HSE06 gives AgZnSO4F (C2/c) (on the lattice of NaZnSO4F) a theoretical smallest direct gap of 4.713 eV.
WC gives GaAl4NAs4 (No. 82) a theoretical smallest direct gap of 1.276 eV.
HSE06 predicts that m-NbLaO4 (+2.4% equibiaxial strain in (001)) has a theoretical smallest direct gap of 5.820 eV. When NbLaO4 (C2/c) is measured, the optical gap is 4.35 eV (from a fit that allows for excitons, at an unstated temperature, by diffuse reflectance, on a powder).
HSE06 predicts that Ga3AlPSb3 (Amm2) (on the lattice of Ga3AlPAs3) has a theoretical smallest direct gap of 0.612 eV.
r2SCAN+SOC predicts that Ga5BN6 (No. 156) has a theoretical smallest direct gap of 2.445 eV.
DD-r2SCANH gives ZnSiO3 (No. 38) a theoretical smallest direct gap of 7.090 eV.
HSE06 predicts that ordered Ga0.5Al0.5N (No. 166) (under +3% shear between [0001] and [1-100]) has a theoretical smallest direct gap of 4.003 eV.
HISS gives AlLaLi2Te4 (No. 10) a theoretical smallest direct gap of 1.089 eV.